Computed values

[r2SCAN] Ti3CrCN3 (Cm), uniaxial [001] strain of -1%: volume = 9 Å³/atom
[PET-OMat-S+D3(BJ) (machine-learned potential)] Sc2GaIn3N6 (Cm), -1% (100) biaxial strain: volume = 12 Å³/atom
[CHGNet 0.3.0 (machine-learned potential)] AgNi (P4/mmm): volume = 14 Å³/atom
[PBE] SiGe (Imm2): volume = 23 Å³/atom
[PET-OMat-S+D3(BJ) (machine-learned potential)] Zn4Se3S (P-43m): volume = 22 Å³/atom
[PBEsol] HFeS2 (Cmcm), under 3 GPa (remark: doubtful): volume = 13 Å³/atom
[optB88-vdW] K3Sr (Pm-3m): volume = 66 Å³/atom
[r2SCAN] NbTi5C2N2 (C2), +1% (001) biaxial strain: volume = 12 Å³/atom
[PBEsol] CuGaW2O8 (P2), -0.75% (100) biaxial strain: volume = 11 Å³/atom
[GFN1-xTB (tight binding)] Sn2Ge5Si (P3m1): volume = 26 Å³/atom
[PBEsol] Cu4BN2Cl (P4/mmm): volume = 12 Å³/atom
[PET-MAD-S 1.6 (machine-learned potential)] rock-salt silver monoiodide: volume = 29 Å³/atom; vs measured: AgI (P6mm): volume = 34.45 Å³/atom (diffraction)